{"formula": "Ag1 Po1 Tl1", "sg": "Pnma", "xc": "r2SCAN+rVV10", "V/N [Å3/atom]": 29.3}
{"formula": "H6 K3 Nb1", "sg": "P2_1/c", "xc": "DFT (r2SCAN)", "V/N [Å3/atom]": 17.4}
{"formula": "LiBi2OsO6", "sg": "R3", "xc": "hybrid DFT (HSE06)", "V/N [Å3/atom]": 12.9}
{"formula": "Ta3 U1", "sg": "Fm-3m", "xc": "DFT (r2SCAN)", "V/N [Å3/atom]": 19.0}
{"formula": "Yb3ZrF10", "sg": "Cmcm", "xc": "PBE0", "V/N [Å3/atom]": 13.2}
{"formula": "Al1 O3 Pr1", "sg": "Pm-3m", "case": "no spin", "xc": "DFT-PBE", "V/N [Å3/atom]": 10.9, "measured": "Al1 O3 Pr1 (R-3c): volume 10.78 Å³/atom (diffraction)"}
{"formula": "Ag2 Ge1 O4 Sr1", "sg": "I222", "xc": "hybrid DFT (HSE06)", "V/N [Å3/atom]": 14.8}
{"formula": "Br7 Ir3 Te1", "sg": "R3m", "xc": "r2SCAN+rVV10", "V/N [Å3/atom]": 26.4}